Simulation summary

Calculations on diamond-cubic Ge [No. 227] (1.5 GPa) with r2SCAN+rVV10 yield a volume of 22.2 Å^3/atom. As measured, Ge (Fd-3m) at ambient pressure has a volume of 22.64 Å³/atom (298 K, diffraction).

With GGA-PBEsol, we obtain for ordered Na0.5Li0.5Ta0.5Nb0.5O3 [No. 146] a volume of 11.3 Å^3/atom.

Calculations on GeWO5 [I4mm] with MACE-MPA-0 (machine-learned potential) yield a volume of 16.7 Å^3/atom.

Calculations on V2NbW2C5 [R-3m] (at 10 GPa) with GGA-PBEsol yield a volume of 9.6 Å^3/atom.

Calculations on Ta4WVC6 [No. 156] ((0001) plane strained biaxially by -2.4%) with GGA-PBE yield a volume of 10.4 Å^3/atom.

With GFN1-xTB (tight binding), we obtain for W4S3Se5 [P3m1] (+1% biaxial strain in the (0001) plane) a volume of 18.4 Å^3/atom.

Calculations on Mg3GeO4 [No. 8] ((010) plane strained biaxially by +1.5%) with rev-vdW-DF2 yield a volume of 11.1 Å^3/atom.

Calculations on ordered GeS0.125Se0.875 [No. 6] ((001) plane strained biaxially by +1.5%) with rev-vdW-DF2 yield a volume of 23.7 Å^3/atom.

With GFN1-xTB (tight binding), we obtain for zinc-blende Si0.5Ge0.5 a volume of 23.1 Å^3/atom.

Calculations on CuF2 [Pbca] (-0.5% uniaxial strain along [100]) with rVV10 yield a volume of 11.4 Å^3/atom. In experiments on unstrained CuF2 (P21/c), the volume is 11.45 Å³/atom (diffraction).

Calculations on MnCu3Ni2O6 [No. 164] with PBE+U yield a volume of 11.5 Å^3/atom.

With MACE-MPA-0 (machine-learned potential), we obtain for InGa3N3As [No. 38] a volume of 15.3 Å^3/atom.